Computed values

| Crystal | Symmetry | Case | Method | Result | experiment |
|---|---|---|---|---|---|
| rhombohedral indium aluminum zinc oxide InAlZnO4 | R3m | - | PBEsol | total (electronic + ionic) dielectric constant 10 | - |
| wurtzite GaP | P63mc | at 4 GPa | DD-RSH-CAM | theoretical electronic band gap 2.2 eV | GaP (P63mc): band gap = 2.19 eV (nanostructure, film, 10 K, photoluminescence excitation) |
| Cl | Cmce | at 6 GPa | HSE06+D3 | theoretical electronic band gap 4.1 eV | - |
| monoclinic GeInSbTe4 | Cm | - | rev-vdW-DF2 | average volume per atom 31 Å³/atom | - |